Computed values

Formula, Space group, System, Functional, Remark, Result, lab value
gamma-CuBr, #216, +1% uniaxial strain along [111], DFT-PBEsol, -, atomic volume 22 A^3/atom, unstrained CuBr (F-43m): volume 23.03 Å³/atom (diffraction)
ordered Si₀.₅Ge₀.₅, #166, -2% biaxial strain in the (0001) plane, DFT-PBE, -, cell parameter a 3.887 Å; lattice constant c 19.61 Å; volumetric mass density 3.910 g/cm³; avg. NN distance r_NN 2.398 Å; shortest Si–neighbor distance in the first coordination shell 2.374 Å; distance from Si to its farthest first-shell neighbor 2.427 Å, -
beta-Ga2O3, C2/m, "+2.4% biaxial strain in the (001) plane, other dimensions held", DFT-PBEsol, -, avg. NN distance r_NN 1.888 Å; shortest O–neighbor distance in the first coordination shell 1.854 Å; distance from O to its farthest first-shell neighbor 2.120 Å, -
ZrSiO₄, #22, -, DFT-PBEsol, -, E_f -2.9 eV atom⁻¹, "ZrSiO4 (phase not stated): formation enthalpy -2033.4 kJ/mol, or -3.5125 eV/atom (298 K)"
ZrHf₂N₂, #166, +2.4% biaxial strain in the (10-10) plane, DFT-PBE, -, cell parameter a 3.227 Å; lattice constant c 23.96 Å; volumetric mass density 10.78 g/cm³; avg. NN distance r_NN 2.259 Å; shortest Zr–neighbor distance in the first coordination shell 2.309 Å; distance from Zr to its farthest first-shell neighbor 2.344 Å, -
Fe₂BaS₄, #87, -0.5% uniaxial strain along [001], AM05, -, strain energy E_s 0.271 meV atom⁻¹; uniaxial tensile stress (negative in compression) -0.891 GPa, -
ordered ZnS₀.₅Se₀.₅, #160, -, DFT-PBEsol, -, min. optical phonon freq. at Γ (imag. as negative) 60.91 1/cm; average ε_∞ 6.725; long-wavelength index of refraction (isotropic average) 2.593, -
cubic PbCsBr₃, -, -, SCAN, doubtful: it includes the strain energy of another functional's geometry, relative energy E_rel (reference: Pnma structure) 27.50 meV atom⁻¹, -
Ni₃CoSi₈, #221, "+1.6% biaxial strain in the (110) plane, other dimensions held", SevenNet-0 (machine-learned potential), -, strain energy E_s 6.522 meV atom⁻¹; mean biaxial stress (tension positive) 4.799 GPa, -
Na2CrFeF6, C2/m, -, DFT-PBE, -, shortest F–neighbor distance in the first coordination shell 1.969 Å; distance from F to its farthest first-shell neighbor 2.347 Å, -
Pd5TlAs, P4/mmm, -1% uniaxial strain along [100], SCAN, -, computed band-gap energy 0.0 eV, -
AlN, #194, started as NiAs type, PW91, -, bulk modulus K 242 GPa, AlN (P63mc): bulk modulus 205 GPa
ReO3-type AlF₃, -, -, PBE0, -, "computed direct gap E_g,dir 11.60 eV", AlF3 (R-3c): band gap 11.0 eV (approximate value)
Sn₃CuHf₅, #193, +2% biaxial strain in the (0001) plane, DFT (r2SCAN), -, DOS near E_F (about ±0.4 eV) 0.687 states/eV per atom; strain energy E_s 13.98 meV atom⁻¹; mean biaxial stress (tension positive) 5.241 GPa, -
wurtzite GaAs, -, -, PET-OMat-S (machine-learned potential), -, C44 31.94 GPa, -
ordered Sn₀.₁₂₅Si₀.₈₇₅C, #156, -, PET-OMAD-S (machine-learned potential), -, atomic volume 11 A^3/atom, -
A15 GaMo₃, -, -1% biaxial strain in the (001) plane, PET-MAD-S 1.6 (machine-learned potential), -, atomic volume 15 A^3/atom, "unstrained GaMo3 (Pm-3n): volume 15.06 Å³/atom (30 K, diffraction)"
RuAlLa, #74, -, WC, -, DOS near E_F (about ±0.2 eV) 0.668 states/eV per atom, -
Fe₂BiTiO₆, #146, -2.25% uniaxial strain along [11-20], DFT-PBE, "doubtful: the cells may differ in a second way, such as a distortion that only some of them made, so their differences needn't come from the stated change", DOS near E_F (about ±0.2 eV) 0.584 states/eV per atom; electron spin polarization in an energy window around E_F -3.93 %; maximum atom-resolved spin moment 3.433 μ_B; strain energy E_s -0.433 meV atom⁻¹; uniaxial tensile stress (negative in compression) -2.802 GPa, -
Sn₂ZnGeO₄, #8, -1.2% biaxial strain in the (100) plane, DFT (LDA), -, computed band-gap energy 1.2 eV, -
SiC, #156, -, GFN1-xTB (tight binding), without LO-TO splitting, top zone-centre optical mode 830 1/cm, "SiC (3C (zinc blende), F-43m): highest zone-centre phonon 797.5 cm⁻¹ (292 K, FTIR reflectance)"
FeAlBi₂O₆, #146, -1.5% uniaxial strain along [0001], mBJ, not the ground state, maximum atom-resolved spin moment 4.121 μ_B, -
ScLa₃Ge₃, #187, at 4.5 GPa, DFT (LDA), -, dilatation ΔV/V -6.427 %, -
SnCdO₂, -, sheet, DFT (LDA), doubtful, ionization potential 5.1 eV, -
Sn₂Cu₃Au₃, #25, -, vdW-DF-C09, -, atomic volume 17 A^3/atom, -
ordered Zr₀.₅Ti₀.₅N, #123, +1.5% uniaxial strain along [001], PET-MAD-S 1.6 (machine-learned potential), -, atomic volume 11 A^3/atom, -
Ga₂BaO₄, #9, -, PBE0@PBE, -, "computed direct gap E_g,dir 5.500 eV", -
trigonal Te, P3221, -0.8% biaxial strain in the (0001) plane, rev-vdW-DF2, -, min. optical phonon freq. at Γ (imag. as negative) 80.15 1/cm, -
PbCdSeTe, R3m, at 8 GPa, PET-OMat-S (machine-learned potential), -, atomic volume 26 A^3/atom, -
NaCl-type PrP, -, -, DFT-PBE, -, cell parameter a 5.858 Å; volumetric mass density 5.681 g/cm³; avg. NN distance r_NN 2.929 Å, "a = 5.872 Å (NaCl type), density 5.72 g/cm³"
MoTiN₂, #164, -, DFT-PBEsol, -, DOS near E_F (about ±0.2 eV) 0.270 states/eV per atom; average band velocity magnitude at E_F 3.698 10⁵ m/s, -
HfO₂, #12, -, AM05, -, computed band-gap energy 4.9 eV, HfO2 (phase not stated): band gap 5.9 eV